formula  space group  system  method  remark  result  expt.
L12 Ni3Au  -  -  GGA-PBEsol  -  stiffness matrix element C12 176.8 GPa; stiffness matrix element C44 110.8 GPa; maximum site-projected spin moment 0.529 μ_B; isotropic Poisson ratio (VRH) 0.331; longitudinal wave speed cL in a polycrystal 4.959 km s⁻¹; isotropic aggregate VS 2.493 km s⁻¹  -
NaCl-type PuAs  -  -  GGA-PBEsol  -  stiffness matrix element C12 10.38 GPa; stiffness matrix element C44 27.04 GPa; maximum site-projected spin moment 4.907 μ_B; isotropic Poisson ratio (VRH) 0.255; longitudinal wave speed cL in a polycrystal 3.695 km s⁻¹; isotropic aggregate VS 2.118 km s⁻¹  ordered moment = 0.75 μB (for Pu, at a low temperature, by neutron diffraction, on a single crystal)
NbMnNi2  I4/mmm  on the lattice of MoMnNi2  GGA-PBEsol  -  stiffness matrix element C12 250.1 GPa; stiffness matrix element C13 193.1 GPa; stiffness matrix element C33 404.3 GPa; stiffness matrix element C44 150.4 GPa; maximum site-projected spin moment 1.853 μ_B; isotropic Poisson ratio (VRH) 0.317  -
MnAl2  P4/mmm  constrained to the MnGa2 lattice  r²SCAN  -  stiffness matrix element C12 -18.32 GPa; stiffness matrix element C13 27.20 GPa; stiffness matrix element C44 66.16 GPa; maximum site-projected spin moment 2.248 μ_B; isotropic Poisson ratio (VRH) 0.184; longitudinal wave speed cL in a polycrystal 7.051 km s⁻¹  -
MnCdAl2  I4/mmm  -  DFT-LDA  not the ground state  stiffness matrix element C12 142.8 GPa; stiffness matrix element C13 64.70 GPa; stiffness matrix element C33 236.4 GPa; stiffness matrix element C44 63.27 GPa; maximum site-projected spin moment 1.266 μ_B; MAE (positive for easy axis) 0.009 meV per atom  -
CrMn2Pt  Fm-3m  constrained to the CrMn2Co lattice  GGA-PBEsol  doubtful  stiffness matrix element C12 336.1 GPa; stiffness matrix element C44 150.6 GPa; maximum site-projected spin moment 2.488 μ_B; isotropic Poisson ratio (VRH) 0.418  -
Ti2Cu2WRu3  P4mm  constrained to the Ta2Ti2WRu3 lattice  r²SCAN  doubtful  stiffness matrix element C12 32.46 GPa  -
Sr2FeTaO6  Fm-3m  -  GGA-PBEsol  -  stiffness matrix element C12 107.3 GPa; stiffness matrix element C44 88.68 GPa; maximum site-projected spin moment 3.868 μ_B  -
RhCu  Pm-3m  -  GGA-PBEsol  -  stiffness matrix element C12 213.3 GPa; stiffness matrix element C44 143.5 GPa; maximum site-projected spin moment 0.675 μ_B; isotropic Poisson ratio (VRH) 0.393  -
Co2FeSi  Fm-3m  -  DFT-LDA  -  stiffness matrix element C12 253.6 GPa; stiffness matrix element C44 144.2 GPa; maximum site-projected spin moment 2.520 μ_B; isotropic Poisson ratio (VRH) 0.414; longitudinal wave speed cL in a polycrystal 6.239 km s⁻¹; isotropic aggregate VS 2.386 km s⁻¹  ordered moment = 2.6 μB (L2_1 full Heusler, for Fe, 300 K, XMCD at L2)
B2 RhFe  Pm-3m  -  GGA-PBEsol  -  stiffness matrix element C12 191.8 GPa; stiffness matrix element C44 124.9 GPa; maximum site-projected spin moment 3.104 μ_B; isotropic Poisson ratio (VRH) 0.330; longitudinal wave speed cL in a polycrystal 5.817 km s⁻¹; isotropic aggregate VS 2.928 km s⁻¹  ordered moment = 3.17 μB (CsCl type, for Fe, ferromagnetic state above 320 K, near-equiatomic)
CrFe3  Pm-3m  -  GGA-PBEsol  doubtful  stiffness matrix element C12 164.3 GPa; stiffness matrix element C44 204.7 GPa; maximum site-projected spin moment 1.194 μ_B; isotropic Poisson ratio (VRH) 0.229; longitudinal wave speed cL in a polycrystal 6.986 km s⁻¹; isotropic aggregate VS 4.140 km s⁻¹  -
ZrRuCoGe  F-43m  -  GGA-PBEsol  -  stiffness matrix element C12 179.6 GPa; stiffness matrix element C44 69.85 GPa; maximum site-projected spin moment 0.818 μ_B; isotropic Poisson ratio (VRH) 0.377; longitudinal wave speed cL in a polycrystal 5.459 km s⁻¹; isotropic aggregate VS 2.430 km s⁻¹  -
ReFe2Al  F-43m  -  r²SCAN  -  stiffness matrix element C12 178.3 GPa; stiffness matrix element C44 118.9 GPa; maximum site-projected spin moment 2.572 μ_B; isotropic Poisson ratio (VRH) 0.359  -
Sc2MnGa  P4/mmm  -  GGA-PBEsol  -  stiffness matrix element C12 86.05 GPa; stiffness matrix element C13 67.45 GPa; stiffness matrix element C33 104.9 GPa; stiffness matrix element C44 69.41 GPa; maximum site-projected spin moment 1.538 μ_B; isotropic Poisson ratio (VRH) 0.287  -
PuAl3  Pm-3m  -  DFT-LDA  not the ground state  stiffness matrix element C12 51.49 GPa; stiffness matrix element C44 74.76 GPa; maximum site-projected spin moment 4.677 μ_B; isotropic Poisson ratio (VRH) 0.200; longitudinal wave speed cL in a polycrystal 4.921 km s⁻¹; isotropic aggregate VS 3.013 km s⁻¹  -
TiMnCoGa  F-43m  -  DFT-LDA  -  stiffness matrix element C12 169.4 GPa; stiffness matrix element C44 124.9 GPa; maximum site-projected spin moment 0.795 μ_B; MAE (positive for easy axis) 0.000 meV per atom; magnetocrystalline anisotropy constant K (K > 0 for an easy axis) 0.000 MJ/m³; atomic orbital magnetic moment (most magnetic element) 0.047 μ_B  -
fcc Co  -  -  GGA-PBEsol  -  stiffness matrix element C12 194.9 GPa; stiffness matrix element C44 164.1 GPa; maximum site-projected spin moment 1.584 μ_B; isotropic Poisson ratio (VRH) 0.293; longitudinal wave speed cL in a polycrystal 6.463 km s⁻¹; isotropic aggregate VS 3.497 km s⁻¹  C12 = 160 GPa (298 K), C44 = 92 GPa (298 K), Poisson's ratio = 0.337 (β (fcc), 298 K); Co (P63/mmc): longitudinal speed of sound = 5.73 km/s (298 K), transverse speed of sound = 3.1 km/s (293 K); Co (cubic close-packed (fcc), nanocrystalline, Fm-3m): ordered moment = 1.8 μB (film, 21.6 nm, for Co, 300 K, SQUID magnetometry)
SrCoCuZn  R3m  on the lattice of SrPdCuZn  GGA-PBEsol  -  stiffness matrix element C12 37.59 GPa; stiffness matrix element C13 5.91 GPa; stiffness matrix element C33 77.82 GPa; stiffness matrix element C44 11.90 GPa; maximum site-projected spin moment 0.694 μ_B; isotropic Poisson ratio (VRH) 0.259  -
Sc2CoGa  P4/mmm  -  GGA-PBEsol  -  stiffness matrix element C12 68.62 GPa; stiffness matrix element C13 82.81 GPa; stiffness matrix element C33 121.7 GPa; stiffness matrix element C44 65.45 GPa; maximum site-projected spin moment 0.732 μ_B; MAE (positive for easy axis) 0.002 meV per atom  -
TiFeRhGe  F-43m  constrained to the MnFeRhGe lattice  r²SCAN  -  stiffness matrix element C12 235.9 GPa; stiffness matrix element C44 116.2 GPa; maximum site-projected spin moment 1.297 μ_B; isotropic Poisson ratio (VRH) 0.383; longitudinal wave speed cL in a polycrystal 6.079 km s⁻¹; isotropic aggregate VS 2.649 km s⁻¹  -
MnHfSb2  P-3m1  -  r²SCAN  -  stiffness matrix element C12 43.46 GPa; stiffness matrix element C13 49.02 GPa; stiffness matrix element C33 111.7 GPa; stiffness matrix element C44 67.60 GPa; maximum site-projected spin moment 4.151 μ_B; isotropic Poisson ratio (VRH) 0.242  -
CrAu3  Pm-3m  -  DFT-LDA  -  stiffness matrix element C12 165.7 GPa; stiffness matrix element C44 37.26 GPa; maximum site-projected spin moment 3.740 μ_B; MAE (positive for easy axis) 0.000 meV per atom; magnetocrystalline anisotropy constant K (K > 0 for an easy axis) 0.000 MJ/m³; atomic orbital magnetic moment (most magnetic element) -0.018 μ_B  -
MnCo2Ni  P4/mmm  -  GGA-PBEsol  -  stiffness matrix element C12 181.1 GPa; stiffness matrix element C13 187.0 GPa; stiffness matrix element C33 328.0 GPa; stiffness matrix element C44 191.3 GPa; maximum site-projected spin moment 2.109 μ_B; isotropic Poisson ratio (VRH) 0.263  -
Ti3Sn  Pm-3m  constrained to the Sc3Sn lattice  r²SCAN  -  stiffness matrix element C12 11.24 GPa; stiffness matrix element C44 43.08 GPa; maximum site-projected spin moment 1.254 μ_B; isotropic Poisson ratio (VRH) 0.059; longitudinal wave speed cL in a polycrystal 3.927 km s⁻¹; isotropic aggregate VS 2.688 km s⁻¹  -
SrCrO2  P4/mmm  -  GGA-PBEsol  not the ground state  stiffness matrix element C12 138.6 GPa; stiffness matrix element C13 70.06 GPa; stiffness matrix element C33 131.7 GPa; stiffness matrix element C44 68.03 GPa; maximum site-projected spin moment 2.519 μ_B; isotropic Poisson ratio (VRH) 0.263  -
MnFe5Cd4  P4/mmm  -  GGA-PBEsol  doubtful  stiffness matrix element C12 50.60 GPa; stiffness matrix element C13 94.35 GPa; stiffness matrix element C33 181.7 GPa; stiffness matrix element C44 83.02 GPa; isotropic Poisson ratio (VRH) 0.296; longitudinal wave speed cL in a polycrystal 4.917 km s⁻¹  -
Heusler Co2FeGe  -  -  DFT-LDA  -  stiffness matrix element C12 228.8 GPa; stiffness matrix element C44 124.6 GPa; maximum site-projected spin moment 2.623 μ_B; isotropic Poisson ratio (VRH) 0.417; longitudinal wave speed cL in a polycrystal 5.496 km s⁻¹; isotropic aggregate VS 2.078 km s⁻¹  -
Ti2FeN  R-3m  -  GGA-PBEsol  -  stiffness matrix element C12 106.1 GPa; stiffness matrix element C13 95.47 GPa; stiffness matrix element C33 334.7 GPa; stiffness matrix element C44 43.43 GPa; maximum site-projected spin moment 1.004 μ_B; isotropic Poisson ratio (VRH) 0.321  -
L21 MnCo2Al  -  -  r²SCAN  -  stiffness matrix element C12 149.7 GPa; stiffness matrix element C44 168.9 GPa; maximum site-projected spin moment 2.918 μ_B; isotropic Poisson ratio (VRH) 0.249; longitudinal wave speed cL in a polycrystal 6.935 km s⁻¹; isotropic aggregate VS 4.007 km s⁻¹  -
half-Heusler MnPtSn  F-43m  -  r²SCAN  -  stiffness matrix element C12 97.88 GPa; stiffness matrix element C44 33.80 GPa; maximum site-projected spin moment 4.077 μ_B; isotropic Poisson ratio (VRH) 0.378; longitudinal wave speed cL in a polycrystal 3.905 km s⁻¹; isotropic aggregate VS 1.728 km s⁻¹  ordered moment = 3.52 μB (cubic half-Heusler, for Mn, 2 K, powder neutron diffraction)
TiCoPtZn  F-43m  -  r²SCAN  not the ground state  stiffness matrix element C12 155.4 GPa; stiffness matrix element C44 111.3 GPa; maximum site-projected spin moment 1.467 μ_B; isotropic Poisson ratio (VRH) 0.324; longitudinal wave speed cL in a polycrystal 4.989 km s⁻¹; isotropic aggregate VS 2.545 km s⁻¹  -